Computed values

crystal  space group  system  theory  remark  result  expt.
(010) Ti2TaAl3 surface  Cmmm, no. 65  film thickness 17.8 Å  GGA-PBEsol  -  surface energy 1.75 J/m2  -
chalcopyrite CuAlS2  I-42d, no. 122  substitutional Co impurity at the Al site, 1 in every 8 substituted  HSE  -  calculated widest gap near the Fermi level 2.240 eV; calculated gap between filled and empty levels 0.000 eV; net spin moment of the cell 2 μB; largest spin moment on one atom 2.480 μB  undoped CuAlS2 (chalcopyrite, I-42d): band gap 3.5 eV (298 K)
Yb3InC  Pm-3m, no. 221  substitutional Sn impurity at the In site, 1 in every 8 substituted  MACE-MPA-0 (machine-learned potential)  -  substitution energy -1.05 eV  -
(010) Cd2ZnSe3 surface  Imm2, no. 44  film thickness 12.6 Å  HSE  -  ionization potential 6.17 eV  -
Co2Hf3Ge4  C2/m  Ga substituting for Ge (3-fold site), 1 in 16  r²SCAN  doubtful: the cells may be in different spin or electronic states, so their differences needn't come from the stated change  density of states within about 0.4 eV of the Fermi level 0.378 states/eV per atom; net spin moment of the cell 6.777 μB  -
In3GaAlAs3Sb2  Cm  -  HSE  doubtful: it includes the strain energy of another functional's geometry  energy of mixing from Ga4AlAs3Sb2 and In4AlAs3Sb2 in the R3m structure 10.71 meV/atom  -
Sr4Nb3SbO14  Cm, no. 8  -  SOGGA11  -  electron effective mass 1.56 m_e  -
(110) NiVO4 surface  C2/c, no. 15  film thickness 9.0 Å  r²SCAN  -  magnetic moment 0.33 μB/atom  -
SbAs2Se6  C2/c, no. 15  -  optB86b-vdW  -  calculated band gap 0.00 eV  -
Rb2HOBr  P21/m, no. 11  -  r²SCAN  -  volume 26.4 Å³/atom  -
LuSc3Ge4  Cm, no. 8  -  r²SCAN  -  volume 19.6 Å³/atom  -
(010) RhAsS surface  Pmn21, no. 31  film thickness 9.4 Å  r²SCAN  -  calculated band gap 0.00 eV  bulk RhAsS (phase not stated): band gap 1.2 eV
(110) triclinic CuWO4 surface  -  film thickness 6.9 Å  DFT-LDA  not the ground state  magnetic moment 0.00 μB/atom  -
RuCoAl2  Pmm2, no. 25  neutral Ru on the Co site (next to 8 Al, 4 Co and 2 Ru), 24-atom supercell, referenced to the pure elements  r²SCAN  -  formation energy -0.36 eV  -
Mn2CoSn  F-43m, no. 216  -  HSE  -  density of states within about 0.2 eV of the Fermi level 0.115 states/eV per atom; spin polarisation near the Fermi level 99.98 %; largest spin moment on one atom 3.918 μB  -
Pd4NiAl5  P4/mmm  Ge substituting for Al (site 1 of 3), 1 in 20  r2SCAN+rVV10  doubtful: it includes the strain energy of another functional's geometry  substitution energy 1.63 eV  -
Pb2SnS2Se  P-3m1, no. 164  -  r²SCAN  doubtful: the gap is so narrow that the bands may be inverted  hole mass (harmonic mean over directions) 0.094 m_e  -
Y2Pt3NiGe4  C222, no. 21  -  GGA-PBEsol  -  density of states within about 0.4 eV of the Fermi level 0.552 states/eV per atom  -
Cu9Sn2Sb  C2/m, no. 12  substitutional Ag impurity at the Cu site (site 1 of 4), 1 in every 36 substituted  PET-OMat-S (machine-learned potential)  -  substitution energy 0.19 eV  -
AgAlS2  P3m1, no. 156  substitutional Na impurity at the Ag site, dopant: Na, 11.1%  HSE  -  calculated widest gap near the Fermi level 2.868 eV; calculated gap between filled and empty levels 2.868 eV  undoped AgAlS2 (I-42d): band gap 3.13 eV (single crystal, room-temperature gap)
Zr4TiN5  R-3m, no. 166  substitutional Hf impurity at the Zr site (site 2 of 2), dopant: Hf, 8.33%  vdW-DF  -  density of states within about 0.4 eV of the Fermi level 0.362 states/eV per atom  -
IrPS3Se  C2/m, no. 12  2D sheet, 1L  DFT-LDA  doubtful: it includes the strain energy of another functional's geometry  formation energy -0.32 eV/atom  -
InGa3Se4  -  neutral In vacancy in a sheet, 32-atom supercell, referenced to the pure elements  SevenNet-0+D3(BJ) (machine-learned potential)  -  formation energy 1.84 eV  -
Ag2GeS3  Cmc21, no. 36  -  evGW0@r2SCAN  -  onset of strong absorption (10 per μm) 2.603 eV; reflectance at 589 nm 24.44 %; refractive index at 589 nm 2.951; extinction coefficient at 589 nm 0.104; refractive index at 193 nm 2.302; extinction coefficient at 193 nm 1.482  -